{"compound": "PbSn9", "space_group": "C2", "system": "at 2 GPa", "method": "PBEsol", "volume per atom [A^3/atom]": 26.4}
{"compound": "Ag3CdNiSe4", "space_group": "P-43m", "system": "spins alternating (001) planes", "method": "PBE", "volume per atom [A^3/atom]": 25.3}
{"compound": "half-Heusler ScNiSb", "space_group": "F-43m", "method": "PBEsol", "volume per atom [A^3/atom]": 18.3}
{"compound": "SnGeSb4Se8", "space_group": "Cm, monoclinic", "method": "PBE", "volume per atom [A^3/atom]": 29.2}
{"compound": "InGaTeSe", "space_group": "P2/m", "system": "at 2 GPa", "method": "r2SCAN", "volume per atom [A^3/atom]": 24.7}
{"compound": "WMo3", "space_group": "Pmma, orthorhombic", "system": "uniaxial strain ε = +2.4% along [001]", "method": "PBEsol", "volume per atom [A^3/atom]": 15.6}
{"compound": "TaNbP2", "space_group": "Cm, monoclinic", "method": "PET-MAD-S 1.6 (machine-learned potential)", "volume per atom [A^3/atom]": 15.9}
{"compound": "InS", "space_group": "C2/m, monoclinic", "method": "PBE+D3(BJ)", "volume per atom [A^3/atom]": 22.9, "lab value": "InS (Pnnm): volume = 23.29 Å³/atom (diffraction)"}
{"compound": "K2CuSbCl6", "space_group": "Fm-3m, cubic", "method": "RPBE", "volume per atom [A^3/atom]": 29.9}
{"compound": "Sb2Te3", "space_group": "R-3m, rhombohedral", "system": "(0001) in-plane biaxial strain of -1%", "method": "PBE+D3(BJ)", "volume per atom [A^3/atom]": 31.2, "lab value": "unstrained Sb2Te3 (R-3m): volume = 31.24 Å³/atom (diffraction)"}
{"compound": "AsTaO4", "space_group": "Cmcm, orthorhombic", "method": "CHGNet 0.3.0 (machine-learned potential)", "volume per atom [A^3/atom]": 14.0}
{"compound": "Ga3PAs2", "space_group": "P63mc", "system": "+0.8% biaxial strain in the (10-10) plane", "method": "PBE", "volume per atom [A^3/atom]": 23.3}
{"compound": "Zr2GeSiO8", "space_group": "P3", "system": "-1.5% uniaxial strain along [11-20]", "method": "PBEsol", "volume per atom [A^3/atom]": 23.8}
{"compound": "V2S5", "space_group": "Cmmm, orthorhombic", "system": "at 1 GPa", "method": "LDA", "remark": "doubtful", "volume per atom [A^3/atom]": 20.1}
{"compound": "Li3CaMnP3", "space_group": "R-3", "method": "PET-OMat-S (machine-learned potential)", "volume per atom [A^3/atom]": 18.0}
{"compound": "ZnSnN2", "space_group": "R3m, rhombohedral", "system": "(0001) in-plane biaxial strain of -1%", "method": "PBEsol", "volume per atom [A^3/atom]": 13.3}